Al5 Co2 Ni1 Ru2, (11-20)-oriented slab, about 8 Å thick, orientation given in the ordered crystal's axes, with silicon in place of the outermost aluminum by r2SCAN (remark: doubtful) => largest single-site spin moment (m_max) 1.025 μ_B
K3NaZn2Sn2 [Pm], neutral H interstitial, 32-atom cell by HSE06 => largest single-site spin moment (m_max) 0.027 μ_B
wurtzite zinc monoxide [P63mc], Zn-site Mo (Mo_Zn), sublattice concentration 1/18 by N12 => largest single-site spin moment (m_max) 1.567 μ_B
(100)-oriented Cl1 K1 Mo1 O5 P1 surface [P4/nmm], 12.9 Å thick film by LDA => largest single-site spin moment (m_max) 0.786 μ_B
(010)-oriented F3 In1 V1 surface [C2/m], 8.0 Å thick film by r2SCAN => largest single-site spin moment (m_max) 2.001 μ_B
Pd3Ni [P4/mmm] by HISS (remark: doubtful: the run may have ended in a false, metastable or unconverged electronic or spin state) => largest single-site spin moment (m_max) 1.460 μ_B
Ba2La2CoTe2O12 [R-3] by PBEsol => largest single-site spin moment (m_max) 2.496 μ_B; vs expt.: ordered moment = 0.63 μB (for Co, 1.6 K, powder neutron diffraction)
(100)-oriented Ag1 O6 V2 surface [P-1], 3.5 Å thick film by HISS (remark: doubtful) => largest single-site spin moment (m_max) 0.597 μ_B